Simulation summary

Ga4Se3S (Cm) | HISS | computed band gap: 2.2 eV
Na2ZrTeO6(11-20) slab (R-3), 5.5 Å thick | sX-LDA | computed band gap: 3.9 eV
SrNiGe2 (R-3m) | hybrid DFT (HSE06) | computed band gap: 0.0 eV
BaCa3Se4 (Imma) | DFT (LDA) | computed band gap: 2.1 eV
TaNbNiSi2 (Cm) | DFT (LDA) | computed band gap: 0.0 eV
In3AlSb4 (P3m1) | r2SCAN+rVV10 | computed band gap: 0.5 eV
wolframite InTaO4 (P2/c), (001) surface, 7.8 Å film | DFT (PBEsol) | computed band gap: 2.7 eV
Al2NP(11-20) slab (R3m), 8.7 Å thick | DFT (r2SCAN) | computed band gap: 1.1 eV
GdPdBi, (110)-cut slab, ~12 Å thick, outermost Gd replaced by La | HSE12s | computed band gap: 0.0 eV
MnFe3PtPd, (110)-cut slab, ≈8-Å-thick layer with the outermost Mn substituted by Ni, indices in the ordered crystal's lattice basis | HSE12 | computed band gap: 0.0 eV
LaRhAl2, (001)-cut slab, ≈11-Å-thick layer with the outermost Al substituted by In, indices in the ordered crystal's lattice basis | DFT (r2SCAN) | computed band gap: 0.0 eV
Mg3Au2Zn (P4/mmm), (101) surface, 9.4 Å film | r2SCAN+SOC | computed band gap: 0.0 eV
Mg2ScZn(110) slab (P4mm), 13.3 Å thick | hybrid DFT (HSE06) | computed band gap: 0.0 eV
V8AlGe2(001) slab (C2/m), 16.8 Å thick | hybrid DFT (HSE06) | computed band gap: 0.0 eV
cubic potassium hexabromoiridate(111) slab, 17.6 Å thick | hybrid DFT (HSE06) | computed band gap: 0.0 eV
In4GaTe5 (Immm), (100) surface, 8.6 Å film | MS1 | computed band gap: 0.0 eV
Y5GaAl4(101) slab (P4/mmm), 10.5 Å thick | HISS | computed band gap: 0.0 eV
SrRh2Sn2(100) slab (I4/mmm), 6.6 Å thick | rev-vdW-DF2 | computed band gap: 0.0 eV
Ti6N2O(10-10) slab (P-31m), 17.8 Å thick | DFT (PBEsol) | computed band gap: 0.0 eV
LaScZnIn (P42/mmc) | HISS | computed band gap: 0.0 eV
potassium metatantalate (KTaO3) (R-3), (11-20)-oriented surface, 10.9 Å thick | MS0 | computed band gap: 4.8 eV [measured: bulk KTaO3 (Pm-3m): band gap 3.6 eV (powder, diffuse reflectance absorption spectroscopy)]
TaCu2Al(110) slab (P4mm), 8.0 Å thick | DFT (r2SCAN) | computed band gap: 0.0 eV
Sc4RhAu2Ag (R-3m), (11-20) surface, 4.7 Å film | HSE03 | computed band gap: 0.0 eV
Sc3GeS2(11-20) slab (P-3m1), 3.7 Å thick | DFT (PBEsol) | computed band gap: 0.0 eV